DFT results

In experiments on AlN (F-43m), the highest zone-centre phonon is 646 cm⁻¹ (film, infrared spectroscopic ellipsometry). We ran DFT-r2SCAN on zincblende AlN (+2% equibiaxial strain in (111)) (remark: without LO-TO splitting) and found that its highest zone-center phonon frequency is 649 cm-1.

When SrCuFeO3 (space group P2/m) is calculated with rigid-ion Morse (force field) (remark: doubtful: it relaxed to a cell whose proportions differ from the given one's by over 8%; without LO-TO splitting), the highest zone-center phonon frequency is 778 cm-1.

We ran PET-MAD-S 1.6+D3(BJ) (machine-learned potential) on W2MoS6 (space group P3m1) (-1.5% biaxial strain in the (0001) plane) (remark: without LO-TO splitting) and found that its highest zone-center phonon frequency is 451 cm-1.

When MgAgAs-type PtTiGe is calculated with DFT-PBEsol (remark: without LO-TO splitting), the highest zone-center phonon frequency is 248 cm-1.

We ran r2SCAN+D3(BJ) on Zn2SSe (space group P3m1) (at 3 GPa) (remark: without LO-TO splitting) and found that its highest zone-center phonon frequency is 355 cm-1.

We ran DFT-PBEsol on Al₂NP (space group No. 115) (remark: without LO-TO splitting) and found that its highest zone-center phonon frequency is 533 cm-1.

We ran PET-MAD-S 1.6 (machine-learned potential) on VTa₄CN₄ (space group No. 8) (remark: without LO-TO splitting) and found that its highest zone-center phonon frequency is 745 cm-1.

When AlGaSb₂ (space group No. 31) is calculated with DFT-PBE (remark: without LO-TO splitting), the highest zone-center phonon frequency is 313 cm-1.

When Hf3ZrO8 (space group P-42m) is calculated with DFT (LDA) (remark: without LO-TO splitting), the highest zone-center phonon frequency is 728 cm-1.

We ran DFT (LDA) on AlIn₃O₆ (space group No. 146) (remark: without LO-TO splitting) and found that its highest zone-center phonon frequency is 646 cm-1.

When Ru₂MoNb (space group No. 123) (+1.5% equibiaxial strain in (100)) is calculated with DFT-PBEsol (remark: without LO-TO splitting), the highest zone-center phonon frequency is 205 cm-1.

When TiSnPb₂O₆ (space group No. 25) is calculated with MACE-MPA-0 (machine-learned potential) (remark: without LO-TO splitting), the highest zone-center phonon frequency is 763 cm-1.